Task: estimate the EAM (force field) result for rhombohedral PtNiCu2 (space group R-3m).
Answer: incompressibility 153 GPa

Q: What does DFT (PBE) give for tetragonal Ga3PAs2 (space group I-4m2)?
A: The incompressibility is 66 GPa.

Task: estimate the EAM (force field) result for rhombohedral PdFe (space group R-3m).
Answer: incompressibility 172 GPa

Q: What does r2SCAN meta-GGA give for B2 ZrRu (space group Pm-3m)?
A: The incompressibility is 193 GPa.

Task: estimate the DFT (PBE) result for orthorhombic TaTiSi2 (space group Cmmm).
Answer: incompressibility 153 GPa

Q: What does MACE-MPA-0+D3(BJ) (machine-learned potential) give for hexagonal WMoSe2Te2 (space group P-6m2)?
A: The incompressibility is 61 GPa.

Q: What does DFT (PBEsol) give for LiIrAl2 (space group Fm-3m) (on the lattice of LiIrGa2)?
A: The incompressibility is 137 GPa.

Task: estimate the Stillinger-Weber (force field) result for trigonal Zn6Se5Te (space group P3m1).
Answer: incompressibility 73 GPa

Task: estimate the MACE-MPA-0 (machine-learned potential) result for tetragonal RuCoGeAl (space group P4mm).
Answer: incompressibility 215 GPa

Q: What does r2SCAN meta-GGA give for tetragonal Ga2AlP3 (space group I-4m2)?
A: The incompressibility is 89 GPa.

Q: What does MACE-MPA-0 (machine-learned potential) give for TiSn3S8 (space group R-3m)?
A: The incompressibility is 48 GPa.

Task: estimate the MACE-MPA-0 (machine-learned potential) result for monoclinic ordered Ta0.75Nb0.25C (space group C2/m) (ordered, space group C2/m, 46% unlike pairs).
Answer: incompressibility 372 GPa

Task: estimate the SevenNet-l3i5 (machine-learned potential) result for monoclinic SiC3O8 (space group C2).
Answer: incompressibility 75 GPa

Task: estimate the DFT (PBEsol) result for A-type Y2O3 (space group P-3m1).
Answer: incompressibility 151 GPa
In the lab, Y2O3 (Ia-3) shows a bulk modulus of 149.5 GPa (single crystal, Brillouin scattering).

Task: estimate the SevenNet-0 (machine-learned potential) result for cubic ordered SrTe0.75Se0.25 (space group Pm-3m) (fixed Ca4Te3Se cell).
Answer: incompressibility 72 GPa

Q: What does DFT (PBE) give for orthorhombic ordered Ta0.25Nb0.75N (space group Pmm2)?
A: The incompressibility is 319 GPa.